Calculated properties

Formula  Space group  Case  Method  Remark  Result  lab value
TaWS3Se  -  neutral W vacancy (VW) in a sheet, simulation box of 36 atoms  mBEEF  doubtful  WF 5.90 eV  -
BaMgSeSO8  R3  -  PBEsol  -  ΔE_f -1.92 eV/atom  -
Ti5C4O  R-3m  Cl at the C position (ClC) (site 1 of 2), 1 of 16 replaced  PBEsol  -  substitution energy 1.05 eV  -
Co  Fm-3m  substitutional Pb impurity (PbCo), 1 of 27 replaced  HSE06  -  mean density of states in a window of roughly ±0.4 eV centred on E_F 0.387 states/eV per atom; spin polarization P close to the Fermi level -46.58 %; largest single-site spin moment (m_max) 1.978 Bohr magnetons  -
Y3Au2Ge4  C2/m  (110) surface, t_film = 8.0 Å  PET-MAD-S 1.6 (machine-learned potential)  -  surface energy γ 0.99 J/m²  -
chalcopyrite CuGaS2  I-42d  Se substituting for S, 1 in 16  r2SCAN  -  substitution energy 0.36 eV  -
NaFeSe2O8  C2/m  -  HSE06  -  net spin magnetization integrated over the cell 15 Bohr magnetons; largest single-site spin moment (m_max) 4.189 Bohr magnetons  -
PtCu5Zn6  Immm  (001) surface, t_film = 17.2 Å  PBEsol  -  surface energy γ 1.58 J/m²  -
Sr2SnO4  P42/ncm  Ir substituting for Sn, 1 in 4  r²SCAN+rVV10  -  calculated energy gap between occupied and unoccupied states 0.266 eV  -
YIn7  Fm-3m  neutral antisite In on the Y sublattice (InY), simulation box of 32 atoms  HISS  -  mean density of states in a window of roughly ±0.4 eV centred on E_F 0.419 states/eV per atom  -
In5N2PAs2  Imm2  -  r2SCAN  -  mean density of states in a window of roughly ±0.2 eV centred on E_F 0.025 states/eV per atom  -
wurtzite GaAs  P63mc  Pt substituting for Ga, 4.17% Pt  r2SCAN  doubtful: the moment doesn't fit the electron count, so bands are partly filled on this k-mesh  calculated width of the largest electronic gap close to E_F 0.265 eV; calculated energy gap between occupied and unoccupied states 0.000 eV  undoped GaAs (phase not stated): band gap 1.4 eV (n+ layer, rounded value)
CrSb3S8  R-3m  free-standing 2D crystal, 1-layer slab  r2SCAN  -  calculated band gap 0.00 eV  -
Al7P6As  Imm2  neutral P vacancy (VP) (site 1 of 3), simulation box of 28 atoms  PBEsol+D3(BJ)  doubtful  net spin magnetization integrated over the cell 0.333 Bohr magnetons; largest single-site spin moment (m_max) 0.024 Bohr magnetons  -
GaAl2N3  P31m  C substituting for N (next to 2 Al and 2 Ga), 1 in 18  HSE06  -  calculated width of the largest electronic gap close to E_F 2.784 eV; calculated energy gap between occupied and unoccupied states 1.104 eV; net spin magnetization integrated over the cell 1 Bohr magnetons; largest single-site spin moment (m_max) 0.336 Bohr magnetons  GaAl2N3 (alloy, P63mc): band gap 4.87 eV (film, optical transmittance and reflectance)
LaSb  P4/mmm  (110) surface, 17.5 Å film  optB86b-vdW  doubtful  WF 3.65 eV  -